Calculated properties

Crystal & Symmetry & System & observed & Functional & Remark & Result \\
\hline
palladium telluride (PdTe2) & Cmc2_1 & - & PdTe2 (P-3m1): plasma energy 4.5 eV (roughly, in the basal plane, at a low temperature, from the optical conductivity's spectral weight, on a single crystal) & r2SCAN+rVV10 & - & plasma frequency 3.52 eV; rms Fermi velocity 5.28 ×10⁵ m/s; resistivity times mean free path 22.7 ×10⁻¹⁶ Ω m²; lowest plasma frequency 3.34 eV; highest plasma frequency 3.79 eV; resistivity times mean free path along best axis 20.3 ×10⁻¹⁶ Ω m² \\
Ti5CrGa2 intermetallic & P-4m2 & - & - & r²SCAN & - & states at the Fermi level 0.89 per eV per atom \\
VNiCuZn intermetallic & P4mm & - & - & r²SCAN & - & nearest neighbours (Ni–Zn) 2.51 Å; nearest neighbours (V–Ni) 2.54 Å; nearest neighbours (Cu–Zn) 2.58 Å \\
GdAu intermetallic & Pm-3m & - & - & r²SCAN & - & mean Bader charge (Gd) 1.57 e; mean Bader charge (Au) -1.57 e \\
Sc3Pt4Al7 intermetallic & C2/m & - & - & r²SCAN & - & states at the Fermi level 0.44 per eV per atom \\
HoMgSn intermetallic & I4/mmm & Sn-119 Moessbauer spectrometry & - & r²SCAN & - & isomer shift against CaSnO3 or SnO2 (Sn) 1.82 mm/s; quadrupole splitting (Sn) -0.54 mm/s; field gradient Vzz (Sn) 6.53 ×10²¹ V/m²; field gradient's asymmetry (Sn) 0.00 \\
I3OY2 & C2/m & - & - & r2SCAN+rVV10 & - & nearest neighbours (Y–O) 2.22 Å; nearest neighbours (Y–I) 3.05 Å \\
MnCr2Se4 & Fd-3m & - & - & HSE & - & calculated band gap 1.1 eV \\
BaMgPtAl intermetallic & R3m & - & - & r²SCAN & - & resistivity times mean free path along worst axis 191 ×10⁻¹⁶ Ω m² \\
AgCO3Rb & Ibca & - & - & HSE & - & calculated least direct gap 3.87 eV; calculated band gap with spin-orbit coupling 3.86 eV \\
niobium manganese phosphide (NbMn4P2) & P4_2/mnm & - & - & r²SCAN & - & unscreened plasma energy of free electrons 2.34 eV; least unscreened plasma energy over polarisations 2.06 eV; lowest plasmon 21.48 eV; sunlight absorbed by an opaque piece 42 %; daylight through a 10 nm film 21 %; width of hyperbolic range 0.00 eV \\
CaLa3Mg4 intermetallic & Pmmm & - & - & r²SCAN & - & absorption of a small sphere in water (400 to 700 nm) 23 μm²/μm³; absorption of a small sphere in water (700 to 1350 nm) 5.6 μm²/μm³ \\
potassium strontium tin phosphide (K4Sr2SnP4) & Cc & - & - & r2SCAN+rVV10 & - & mean Bader basin volume (K) 23.0 Å³; mean Bader basin volume (Sr) 21.4 Å³; mean Bader basin volume (Sn) 21.3 Å³; mean Bader basin volume (P) 42.5 Å³ \\
CsH2NO3S & P2_1/c & - & - & r²SCAN & - & gap slope with pressure 205 meV/GPa; calculated gap slope with log volume -3.25 eV; calculated least direct gap slope with log volume -3.31 eV; hydrostatic bulk modulus 15.8 GPa \\
Ba3LaAu2Ga6 intermetallic & P6/mmm & - & - & r²SCAN & - & resistivity times mean free path along worst axis 22.9 ×10⁻¹⁶ Ω m² \\
barium americium titanium oxide (Ba2AmTiO6) & Fm-3m & - & - & r²SCAN & - & electron density of states mass 15 m_e; effective density of conduction states at 300 K 1.4e+21 per cm³; distance to the next conduction band of its spin 0.00 eV; hole mass 3.3 m_e; hole density of states mass 4.4 m_e; effective density of valence states at 300 K 2.3e+20 per cm³ \\
Ca12Rh5 & I4/m & - & - & r²SCAN & - & mean Bader basin volume (Ca) 16.8 Å³; mean Bader basin volume (Rh) 49.3 Å³ \\
O8RbS2Yb & P2/c & - & - & r²SCAN & - & other spins edge below the valence band top 0.13 eV; other spins edge above the conduction band bottom 5.85 eV \\
CmTaO4 & P2/c & - & - & r²SCAN & - & elastic constant (C44) 67.0 GPa; elastic constant (C55) 71.0 GPa; elastic constant (C66) 70.2 GPa; elastic constant (C15) 15.6 GPa; elastic constant (C25) -14.5 GPa; elastic constant (C35) 10.3 GPa \\
barium calcium fluoride (BaCaF5) & Pmmm & - & - & r²SCAN & - & plasma frequency 0.82 eV; rms Fermi velocity 0.74 ×10⁵ m/s; resistivity times mean free path 58.8 ×10⁻¹⁶ Ω m²; lowest plasma frequency 0.38 eV; highest plasma frequency 1.15 eV; resistivity times mean free path along best axis 34.0 ×10⁻¹⁶ Ω m² \\
ZnSn2As3 & Cc & - & - & HSE & - & calculated band gap with spin-orbit coupling 0.00 eV \\
OP4Y5 & I4 & - & - & r²SCAN & - & states at the Fermi level per eV per atom of its element (Y 4d) 0.30; states at the Fermi level per eV per atom of its element (P 3p) 0.062; states at the Fermi level per eV per atom of its element (O 2p) 0.035 \\
silver vanadium oxide (Ag3VO4) & P-43n & - & - & r2SCAN + SOC & - & valence spin splitting 0.00 meV; valence spin splitting coefficient α 0.08 eV Å; conduction spin splitting 0.00 meV \\
RhZnSn4 intermetallic & I4/mcm & - & - & r²SCAN & - & states at the Fermi level per eV per atom of its element (Rh 4d) 0.83; states at the Fermi level per eV per atom of its element (Zn 3d) 0.008; states at the Fermi level per eV per atom of its element (Sn 5s) 0.18; states at the Fermi level per eV per atom of its element (Sn 5p) 0.30 \\
Ta6NbRu intermetallic & I4/mmm & - & - & r²SCAN & - & mean Bader charge (Ta) 0.22 e; mean Bader charge (Nb) 0.18 e; mean Bader charge (Ru) -1.47 e \\
PtAl3 & P21/m & - & - & r²SCAN & - & density 7.03 g/cm³ \\
cesium fluoride (CsF3) & R-3m & - & - & HSE & - & calculated band gap 4.1 eV \\
AsPO4 & Pnma & - & - & r2SCAN+rVV10 shifted to the HSE06 gap & - & refractive index at 589 nm (along a) 1.81; refractive index at 589 nm (along b) 1.85; refractive index at 589 nm (along c) 1.80 \\
Ca2AgAu3Ga4 intermetallic & P-4m2 & - & - & r²SCAN & - & resistivity times mean free path along worst axis 34.1 ×10⁻¹⁶ Ω m² \\
Pr5Rh4Sn10 intermetallic & P4/mbm & - & - & r²SCAN & 4f levels left out & calculated band gap with spin-orbit coupling 0.00 eV \\
Ti4Mn intermetallic & I4/m & - & - & r²SCAN & - & mean interband ε2 from 800 to 2500 nm 36 \\
C8H9F8N4NiP & C2/c & - & - & r2SCAN+rVV10 & - & mean Bader basin volume (Ni) 8.9 Å³; mean Bader basin volume (C) 9.1 Å³; mean Bader basin volume (P) 2.2 Å³; mean Bader basin volume (N) 12.5 Å³; mean Bader basin volume (H) 4.4 Å³; mean Bader basin volume (F) 14.0 Å³ \\